DFT results

According to r²SCAN, PdNa2Se2 (space group Immm) has a r2SCAN high-frequency relative permittivity of 7.61. At the r2SCAN+rVV10 level, aluminum metaborate (space group P63/mmc) shows a theoretical density of 2.29 g cm⁻³, a signed distance to the hull of all other phases (positive above) of 87 meV per atom and a crystal binding energy relative to isolated atoms of 6.66 eV/atom. According to r2SCAN+rVV10, the (100) surface of Al3SbTe3 (space group Pmm2) has an ionization potential (semilocal DFT) of 5.19 eV and an electron affinity Eea calculated with a semilocal XC functional of 4.08 eV. At the r²SCAN level, the (10-10) surface of Ru5Si (space group P-62m) shows a surface energy of 2.6 J m-2. At the r²SCAN level, Al5Ga4Co10Mn (space group I4/m) shows an average volume per atom of 12 Å^3/atom. At the r2SCAN+rVV10 level, Sr8PtBi5 (space group I-4) shows an average volume per atom of 35 Å^3/atom. At the r²SCAN level, Hf3Ni6Si8 (space group P4/mmm) shows an average volume per atom of 14 Å^3/atom. According to r²SCAN, the (100) surface of Ga2Al7 (space group Immm) has a surface energy of 0.9 J m-2. At the r2SCAN+rVV10 level, the (221) surface plane of HgAgHf6 (space group Pm-3) shows an electron work function of 3.8 eV. According to r²SCAN, Co3Th3Sb4 (space group I-43d) has a theoretical density of 10.09 g cm⁻³, a signed distance to the hull of all other phases (positive above) of 67 meV per atom, a crystal binding energy relative to isolated atoms of 4.93 eV/atom and a density of states at the Fermi energy of 0.85 per eV per atom. At the the study of a defect (r2SCAN+rVV10, against HSE06's band edges) level, a Ga-for-Ge substitution in Zn2Cu2Ge3I12 (space group P-1) shows a dopant formation energy at mid-gap of 0.76 eV. At the r2SCAN+rVV10 level, Al7Ga6MoSb7As7 (space group R3) shows a theoretical density of 4.75 g cm⁻³, a signed distance to the hull of all other phases (positive above) of 187 meV per atom, a crystal binding energy relative to isolated atoms of 3.47 eV/atom and a density of states at the Fermi energy of 0.09 per eV per atom. Experimentally, Cs2CrO4 (Pnma) has a formation enthalpy of -341.57 kcal/mol, or -2.116 eV/atom (298 K). According to r2SCAN+U, cesium chromate (space group Pnma) has an E_f of -2.1 eV/atom. According to r2SCAN+rVV10, the (101) surface plane of cadmium silicon phosphide (space group P41212) (remark: may be polar) has a surface energy of 0.8 J m-2. In experiments on Sc2O3 (Ia-3), the formation enthalpy is -3.956 eV/atom (298 K, Kubaschewski thermochemical tables). At the r²SCAN level, scandium oxide (space group Pnma) (spin polarisation off) shows an E_f of -3.8 eV/atom. According to r²SCAN, Ti2VN3 (space group Immm) has a G of 187 GPa and a Young modulus of 459 GPa. According to HSE06, Sc2Mg2O5 (space group Pbam) has a calculated bandgap energy of 3.8 eV. At the r²SCAN level, Be3Fe2Hf (space group P6/mmm) shows an average volume per atom of 12 Å^3/atom. At the HSE06 level, SrSi4O9 (space group Pbcm) shows a calculated minimum vertical gap between the valence and conduction bands of 6.61 eV and a calculated Eg (with SOC) of 6.49 eV. According to r2SCAN+rVV10, CsRbSH2Se (space group P21) has a bulk modulus B of 12 GPa. According to PBEsol, pyrochlore lutetium titanate (space group Fd-3m) (compare: structure) has a GGA-PBEsol atomic volume of 11.24 Å^3/atom and a PBEsol formation enthalpy ΔHf at 0 K of -3.365 eV/atom. According to r²SCAN, ReLa2C (space group P4/mbm) has a theoretical density of 7.31 g cm⁻³, a crystal binding energy relative to isolated atoms of 5.71 eV/atom and a density of states at the Fermi energy of 0.867 per eV per atom. At the r2SCAN+rVV10 level, Sr2AlO3Cl (space group P4/nmm) shows a theoretical density of 4.56 g cm⁻³, a signed distance to the hull of all other phases (positive above) of 13 meV per atom and a crystal binding energy relative to isolated atoms of 5.70 eV/atom. According to r²SCAN, Mo4Ti12N15 (space group I4/mmm) has a total magnetic moment per atom of 0.0 μB/atom. According to the study of adsorption in HSE06+D4 (starting from r2SCAN+D4's structures), the (100) surface plane of VBa3Se5 (space group I4/mcm) (slab: large) has a ΔE_H* (HSE06+D4) of -0.29 eV. In experiments on FeCr2O4 (chromite, spinel, Fd-3m), the shear modulus is 104.9 GPa (single crystal, 298 K). At the r2SCAN+U level, FeCr2O4 (space group Cmcm) shows a G of 91 GPa and a Young modulus of 239 GPa. According to r²SCAN, Pd2Ir5 (space group R-3m) has a bulk modulus B of 309 GPa. At the r²SCAN level, Pd8CuSb2 (space group Immm) shows a G of 43 GPa and a Young modulus of 119 GPa. At the r2SCAN+rVV10 level, HfCs2Se3 (space group Cmcm) shows an average volume per atom of 36 Å^3/atom. At the r2SCAN+rVV10 level, NaSn2O3(OH)3 (space group Cm) shows a G of 35 GPa and a Young modulus of 92 GPa. At the r²SCAN level, ReBa2RbO6 (space group P21/c) shows a total magnetic moment per atom of 0.0 μB/atom. At the r2SCAN+D4 level, silver bismuth tetraiodide (space group P2/c) shows an average volume per atom of 39 Å^3/atom.